Pt2Ge (P31m); PBEsol; length of lattice vector a: 6.760 angstrom; cell length c: 3.460 angstrom
V2Ru (I4/mmm); r2SCAN; length of lattice vector a: 2.960 angstrom; cell length c: 9.033 angstrom
Fr2YInI6 (Fm-3m), Br at the I position, 1 in 24; r2SCAN; length of lattice vector a: 12.65 angstrom; mean distance between the dopant and its 2 nearest neighbours: 3.032 angstrom; relative variation of the volume per atom: -0.673 %
LaCoO3 (lanthanum cobaltate) (Pnma), Cl at the O position (site 1 of 2), 4.17% Cl; PBEsol; length of lattice vector a: 5.389 angstrom; unit cell dimension b: 7.703 angstrom; cell length c: 5.439 angstrom; mean distance between the dopant and its 2 nearest neighbours: 2.147 angstrom; relative variation of the volume per atom: 4.132 %
Zn4As2Se (Cmcm), Ga substituting for Zn (4-fold site), 1 in 16; PBEsol; length of lattice vector a: 6.511 angstrom; unit cell dimension b: 11.18 angstrom; cell length c: 8.013 angstrom; mean distance between the dopant and its 4 nearest neighbours: 2.548 angstrom; relative variation of the volume per atom: 0.634 %
V4MoPt5 (P4/mmm), Au at the Pt position (site 2 of 3), 10% Au; r2SCAN; length of lattice vector a: 2.691 angstrom; cell length c: 19.79 angstrom; mean distance between the dopant and its 12 nearest neighbours: 2.777 angstrom; relative variation of the volume per atom: 0.746 %
fluorite-type platinum dialuminide (Fm-3m), Cd at the Al position, 1 in 16; r2SCAN; length of lattice vector a: 5.934 angstrom; mean distance between the dopant and its 4 nearest neighbours: 2.677 angstrom; relative variation of the volume per atom: 1.688 %
MgAgZn (P-6m2), Li at the Zn position, 1 in 12; r2SCAN; length of lattice vector a: 4.520 angstrom; cell length c: 2.930 angstrom; mean distance between the dopant and its 11 nearest neighbours: 2.898 angstrom; relative variation of the volume per atom: 0.268 %
Ge8S3Se3Te2 (Cm); r2SCAN+rVV10; length of lattice vector a: 9.185 angstrom; unit cell dimension b: 7.627 angstrom; cell length c: 11.08 angstrom; ρ_calc: 5.001 g/cm³; ⟨dNN⟩: 2.516 angstrom; conventional unit-cell parameter β: 90.18 deg
RhNiSi2 (P4mm), Sb at the Si position (next to 4 Ni, 2 Rh and 4 Si), 1 in 16; r2SCAN; length of lattice vector a: 3.210 angstrom; cell length c: 4.939 angstrom; mean distance between the dopant and its 10 nearest neighbours: 2.658 angstrom; relative variation of the volume per atom: 2.706 %
Fe13Si3 (Pm-3m), Mn at the Fe position (site 3 of 4), 1 in 26; PBEsol; length of lattice vector a: 5.536 angstrom; mean distance between the dopant and its 8 nearest neighbours: 2.391 angstrom; relative variation of the volume per atom: -0.273 %
ordered Hf0.6Ti0.4Se2, In at the Hf position (site 2 of 2) in a sheet, 1 in 6; PBEsol; length of lattice vector a: 3.622 angstrom; unit cell dimension b: 15.79 angstrom; thickness between the outermost atoms: 3.392 angstrom; mean distance between the dopant and its 6 nearest neighbours: 2.752 angstrom; change in the in-plane area per atom: 0.368 %
CaSn2O3 (Pnma); r2SCAN+D3(BJ); length of lattice vector a: 5.724 angstrom; unit cell dimension b: 13.96 angstrom; cell length c: 5.391 angstrom
SnGe2Si9 (Cm); r2SCAN; length of lattice vector a: 17.19 angstrom; unit cell dimension b: 3.936 angstrom; cell length c: 7.874 angstrom
Rb2MnHgCl6 (I4/mmm), S substituting for Cl, 1 in 18; PBEsol (remark: not the ground state); length of lattice vector a: 7.206 angstrom; cell length c: 10.27 angstrom; mean distance between the dopant and its 2 nearest neighbours: 2.297 angstrom; relative variation of the volume per atom: 0.252 %
Cd2HgSe2Te (Cm), Sb at the Se position (next to 2 Cd and 2 Hg), 1 in 12; r2SCAN; length of lattice vector a: 14.76 angstrom; unit cell dimension b: 4.468 angstrom; cell length c: 6.280 angstrom; mean distance between the dopant and its 4 nearest neighbours: 2.732 angstrom; relative variation of the volume per atom: 0.856 %
ordered Sr0.25Ca0.75Cu (P3m1); r2SCAN; length of lattice vector a: 4.163 angstrom; cell length c: 14.80 angstrom
purple gold (AuAl2), Na at the Al position, 1 in 32; r2SCAN; length of lattice vector a: 6.030 angstrom; mean distance between the dopant and its 4 nearest neighbours: 2.728 angstrom; relative variation of the volume per atom: 0.975 %
Cd5HgTe6 (P1); r2SCAN; length of lattice vector a: 6.561 angstrom; unit cell dimension b: 8.034 angstrom; cell length c: 9.275 angstrom
In6Al2P5As3 (P1), N at the P position (site 3 of 5), 1 in 10; r2SCAN; length of lattice vector a: 4.104 angstrom; unit cell dimension b: 7.113 angstrom; cell length c: 14.24 angstrom; mean distance between the dopant and its 4 nearest neighbours: 2.231 angstrom; relative variation of the volume per atom: -3.047 %
Ca2CrNbO6 (P21/c); HSE06 (remark: not the ground state); length of lattice vector a: 5.396 angstrom; unit cell dimension b: 5.502 angstrom; cell length c: 9.378 angstrom; vs lab value: a = 5.42, b = 5.491 Å (powder, Rietveld refinement, on the paper's own axes)
SrLaRh5As2 (P4/mmm), Ce at the La position, 1 in 4; PBEsol; length of lattice vector a: 4.174 angstrom; cell length c: 9.183 angstrom; mean distance between the dopant and its 12 nearest neighbours: 2.888 angstrom; relative variation of the volume per atom: -0.622 %
ScRhGe (Pnma), Y at the Sc position, 1 in 8; r2SCAN; length of lattice vector a: 6.603 angstrom; unit cell dimension b: 4.151 angstrom; cell length c: 7.405 angstrom; mean distance between the dopant and its 16 nearest neighbours: 3.154 angstrom; relative variation of the volume per atom: 1.667 %
HfNi2Si2 (I4/mmm), Al at the Ni position, 1 in 10; r2SCAN; length of lattice vector a: 3.706 angstrom; cell length c: 9.814 angstrom; mean distance between the dopant and its 4 nearest neighbours: 2.402 angstrom; relative variation of the volume per atom: 1.326 %
TaW8 (I4/mmm); r2SCAN; length of lattice vector a: 9.545 angstrom; cell length c: 3.180 angstrom
Ti5Cu2Al3 (P-1); r2SCAN; length of lattice vector a: 2.853 angstrom; unit cell dimension b: 4.810 angstrom; cell length c: 11.25 angstrom
KZnB3O6 (P-1), Bi at the Zn position, 1 in 4; HSE06; length of lattice vector a: 7.005 angstrom; unit cell dimension b: 6.905 angstrom; cell length c: 7.100 angstrom; mean distance between the dopant and its 4 nearest neighbours: 2.416 angstrom; relative variation of the volume per atom: 2.907 %
Pd4CuAg (P-1); PBEsol; length of lattice vector a: 3.899 angstrom; unit cell dimension b: 4.732 angstrom; cell length c: 5.428 angstrom; ρ_calc: 11.47 g/cm³; ⟨dNN⟩: 2.679 angstrom; average bond length from Pd to its 12 closest atoms: 2.732 angstrom
Pd2In3 (P-3m1), Cu at the In position (11-fold site), 1 in 18; r2SCAN; length of lattice vector a: 4.539 angstrom; cell length c: 5.523 angstrom; mean distance between the dopant and its 11 nearest neighbours: 2.932 angstrom; relative variation of the volume per atom: -1.195 %
Sc4Ru3Ga (R-3m); r2SCAN; length of lattice vector a: 4.560 angstrom; cell length c: 22.35 angstrom
CaPdO3 (P6322); r2SCAN; length of lattice vector a: 5.437 angstrom; cell length c: 5.322 angstrom
gamma′-Pt3Al, Ti at the Pt position, 4.17% Ti; r2SCAN; length of lattice vector a: 3.896 angstrom; mean distance between the dopant and its 12 nearest neighbours: 2.747 angstrom; relative variation of the volume per atom: 0.369 %